DFT results

bismuth oxyselenide [I4/mmm, tetragonal] (-1.5% [100] uniaxial strain) was studied in PET-MAD-S 1.6 (machine-learned potential), where its volume equals 18.4 A^3/atom. Measurements on unstrained Bi2O2Se (I4/mmm) find a volume of 18.49 Å³/atom (diffraction).
Au4Zn [I4/mmm, tetragonal] was studied in MACE-MPA-0 (machine-learned potential), where its volume equals 17.4 A^3/atom.
Ru2FeAl [Fm-3m, cubic] was studied in DFT (PBEsol) (remark: not the ground state), where its volume equals 12.8 A^3/atom.
Within HSE06 hybrid DFT, Sc4TiAsTe2 [P2/m, monoclinic] (remark: not the ground state) is found to have a volume of 23.9 A^3/atom.
C10H10F6IN2P [C2/m, monoclinic] was studied in rVV10, where its volume equals 11.8 A^3/atom. Measurements on it find a volume of 12.43 Å³/atom (170 K, diffraction).
WReS2Te2 [Cm, monoclinic] (at a pressure of 2 GPa) was studied in r2SCAN+D3(BJ)-ATM, where its volume equals 20.9 A^3/atom.
Within DFT (PBEsol), MnAg2 [C2/m, monoclinic] ((010) in-plane biaxial strain of +1.5%) is found to have a volume of 15.9 A^3/atom.
HfRhP [Pnma, orthorhombic] ((001) in-plane biaxial strain of +3%) was studied in HSE03, where its volume equals 15.5 A^3/atom.